Task: estimate the r2SCAN result for the hafnium tantalum carbide Hf$_{2}$Ta$_{2}$C$_{3}$ (I4/mmm).
Answer: electronic DOS in a window of about ±0.2 eV centered on the Fermi energy 0.521 states/eV per atom

Q: What does optB88-vdW give for the barium gallium niobium oxide Ba$_{2}$GaNbO$_{6}$ (Fm$\bar{3}$m) (+1.5% equibiaxial strain in (111))?
A: The average volume per atom is 13.9 A^3/atom.

Task: estimate the TPSS result for AgLa$_{2}$Y intermetallic (P4mm) (remark: doubtful: it includes the strain energy of another functional's geometry).
Answer: formation energy -0.11 eV per atom

Task: estimate the r2SCAN result for Pb$_{5}$SnS$_{2}$Te$_{4}$ (Pm) (-3.6% equibiaxial strain in (100)).
Answer: cell length a 8.108 Å, b 4.317 Å, c lattice constant 10.73 Å, density ρ 7.646 g/cc, mean nearest-neighbour distance 2.965 Å and minimum distance from Pb to its nearest neighbors 2.871 Å

Task: estimate the HSE06 result for HfTiMnPd (P4mm).
Answer: average volume per atom 15.5 A^3/atom

Q: What does HISS give for ZnInAsTe (R3m)?
A: The average volume per atom is 28.2 A^3/atom.

Measurements on Fe3Pt (Pm-3m) find a volume of 12.97 Å³/atom (diffraction).
Task: estimate the r2SCAN+rVV10 result for L12-ordered Fe$_{3}$Pt.
Answer: average volume per atom 13.0 A^3/atom

Q: What does PBEsol give for VAg$_{2}$ intermetallic (Cmcm) (remark: not the ground state)?
A: The average volume per atom is 15.7 A^3/atom.

Task: estimate the r2SCAN result for Zr2CB (P4mm).
Answer: electronic DOS in a window of about ±0.4 eV centered on the Fermi energy 0.361 states/eV per atom

Task: estimate the PBEsol on HSE06 bands + spin-orbit coupling result for cubic distrontium silicide (+1.6% equibiaxial strain in (001)).
Answer: 300 K electron mobility averaged over x, y and z 68.65 cm2/V·s, 300 K electron mobility averaged within the strain plane 68.56 cm2/V·s, electron mobility perpendicular to the strained plane at room temperature 68.84 cm2/V·s, hole mobility μ$_{h}$ at room temperature (averaged over directions) 17.24 cm2/V·s, μ$_{h}$ (strain-plane average, 300 K) 17.12 cm2/V·s and hole mobility μ$_{h}$ normal to the plane of strain at room temperature 17.49 cm2/V·s

Task: estimate the r2SCAN+rVV10 result for GeBi$_{2}$STe$_{3}$ (R3m).
Answer: average volume per atom 30.5 A^3/atom

Q: What does PET-OMat-S (machine-learned potential) give for the magnesium aluminum selenide MgAl$_{2}$Se$_{4}$ (I$\bar{4}$)?
A: The elastic tensor component C$_{44}$ is 29.99 GPa, the Poisson's ratio ν$_{H}$ in the Hill approximation is 0.252, the longitudinal wave speed c$_{L}$ in a polycrystal is 4.101 km s⁻¹, the v$_{t}$ (polycrystal) is 2.362 km s⁻¹ and the elastic-constant Debye temperature T$_{D}$ is 263.0 K.

In the lab, MoO3 (Pnma) shows a highest zone-centre phonon of 996 cm⁻¹ (298 K, b_u Mo-O1 stretch, infrared spectroscopy).
Q: What does PBEsol give for MoO3 (P63) (remark: without LO-TO splitting)?
A: The top zone-centre optical mode is 967 1/cm.

Task: estimate the PBEsol result for CsCl-type strontium telluride (Pm$\bar{3}$m).
Answer: average volume per atom 32.4 A^3/atom

Q: What does r2SCAN give for Ru6ZnSi (P4/mmm)?
A: The min. optical phonon freq. at Γ (imag. as negative) is 83.11 1/cm.

Task: estimate the PBEsol result for the calcium gold arsenide Ca$_{2}$AuAs (Fm$\bar{3}$m).
Answer: calculated energy band gap 0.16 eV

Q: What does PBEsol+DMFT give for CoPt$_{8}$ intermetallic (I4/mmm) (5 GPa)?
A: The largest persistent d-electron local moment in the paramagnet is 1.772 Bohr magnetons and the largest instantaneous d-shell moment m$_{inst}$ is 1.993 Bohr magnetons.

Q: What does HSEsol give for the vanadium tungsten oxide V$_{6}$WO$_{12}$ (R$\bar{3}$) (at the lattice parameters of In$_{6}$WO$_{12}$)?
A: The magnetic moment per atom is 0.63 Bohr magnetons per atom.

Q: What does TM give for GeGaAsSe (P3m1) (remark: doubtful)?
A: The m$_{e}$* is 0.24 m0.

Q: What does HSE06 give for CaMgGa$_{2}$Al intermetallic (I$\bar{4}$m2)?
A: The calculated energy band gap is 0.00 eV.

Q: What does HSE06 give for Mn$_{3}$Si (trimanganese silicide) (Pm$\bar{3}$m) (at the lattice parameters of Mn$_{3}$Ge) (remark: doubtful)?
A: The min. optical phonon freq. at Γ (imag. as negative) is 153.3 1/cm.

Task: estimate the PBEsol result for the barium gold phosphide BaAuP (P6$_{3}$/mmc) (remark: doubtful).
Answer: room-temperature resistivity 64.9 μΩ cm

Task: estimate the r2SCAN result for Sr2AuSb (Fm-3m).
Answer: cell length a 7.890 Å, density ρ 6.680 g/cc and mean nearest-neighbour distance 3.416 Å

Task: estimate the HSE06 result for LuZnPO (R$\bar{3}$m) (at the lattice parameters of LaZnPO).
Answer: calculated minimum vertical band gap 1.532 eV

Q: What does PBEsol give for Ta$_{3}$Sn intermetallic (Cmmm)?
A: The electronic DOS in a window of about ±0.4 eV centered on the Fermi energy is 0.703 states/eV per atom.

Task: estimate the Stillinger-Weber (force field) result for HgZnTe2 (I-42d) (at 4.5 GPa).
Answer: min. optical phonon freq. at Γ (imag. as negative) 58.36 1/cm

In experiments on YH2 (Fm-3m), the plasma energy is 4.45 eV (film, ellipsometry).
Q: What does r2SCAN give for delta-yttrium dihydride?
A: The electronic DOS in a window of about ±0.4 eV centered on the Fermi energy is 0.215 states/eV per atom, the ħω_p (directional average) is 4.741 eV and the orientation-averaged ρλ product is 15.10 10⁻¹⁶ Ω m².

Task: estimate the TASK result for Ca$_{2}$SF$_{2}$ (P$\bar{3}$m1).
Answer: calculated energy band gap 5.32 eV

Task: estimate the MACE-MPA-0 (machine-learned potential) result for Sn$_{2}$Ge$_{2}$SSe$_{3}$ (R3m) (uniaxial strain ε = -1.5% along [11$\bar{2}$0]) (remark: without LO-TO splitting).
Answer: top zone-centre optical mode 225 1/cm

Task: estimate the r2SCAN result for GaIn$_{2}$B$_{2}$N$_{5}$ (Cm).
Answer: orientationally averaged electronic relative permittivity ε$_{r}$,∞ 6.478 and orientationally averaged refractive index in the long-wavelength limit 2.545

Task: estimate the BEEF-vdW result for Ti$_{3}$PtS$_{4}$Se$_{2}$Te$_{2}$ (P1).
Answer: formation energy -0.92 eV per atom

Q: What does HSE06 give for AuCuSb (F-43m)?
A: The bulk modulus K is 89 GPa.